DFT results

Q: What does MACE-MPA-0 (machine-learned potential) give for TiAlN$_2$ (P4/nmm, tetragonal)?
A: The cell volume per atom is 9.1 Å^3/atom.

Task: estimate the PBEsol result for TiSiC$_2$ (R3m, rhombohedral).
Answer: cell volume per atom 11.6 Å^3/atom

Q: What does LDA give for NaNCO (R3m) (at 2.5 GPa)?
A: The cell volume per atom is 12.1 Å^3/atom.
Experimentally, NaNCO (R3m) at ambient pressure has a volume of 13.93 Å³/atom (diffraction).

Q: What does PET-OMat-S+D3(BJ) (machine-learned potential) give for rocksalt BaS (Fm$\bar{3}$m, cubic) (+0.75% biaxial strain parallel to (111))?
A: The cell volume per atom is 32.8 Å^3/atom.
Experiment gives unstrained BaS (Fm-3m) a volume of 32.58 Å³/atom (diffraction).

Task: estimate the vdW-DF-cx result for YPd2Si2 (I4/mmm).
Answer: cell volume per atom 16.9 Å^3/atom

Q: What does PET-OMat-S (machine-learned potential) give for zinc-blende ZnS (F-43m) (+3% uniaxial strain along [001])?
A: The cell volume per atom is 20.4 Å^3/atom.
When unstrained ZnS (F-43m) is measured, the volume is 19.78 Å³/atom (diffraction).

Task: estimate the r²SCAN result for Cu$_2$RhPt (I4/mmm, tetragonal).
Answer: cell volume per atom 13.1 Å^3/atom

Q: What does PBEsol give for cubic Li$_2$S?
A: The cell volume per atom is 15.1 Å^3/atom.
Experiment gives it a volume of 15.62 Å³/atom (diffraction).

Task: estimate the PBEsol result for rocksalt KI.
Answer: cell volume per atom 43.1 Å^3/atom
In experiments on it, the volume is 43.78 Å³/atom (diffraction).

Task: estimate the Stillinger-Weber (force field) result for cubic ZnSe (P = 1 GPa).
Answer: cell volume per atom 22.4 Å^3/atom
Experiment gives ZnSe (F-43m) at ambient pressure a volume of 22.76 Å³/atom (diffraction).

Q: What does PBEsol give for ordered Hf$_{0.5}$Zr$_{0.5}$C (I4$_1$/amd, tetragonal)?
A: The cell volume per atom is 12.5 Å^3/atom.

Task: estimate the PBE result for face-centered cubic Ir.
Answer: cell volume per atom 14.5 Å^3/atom
In experiments on it, the volume is 14.15 Å³/atom (diffraction).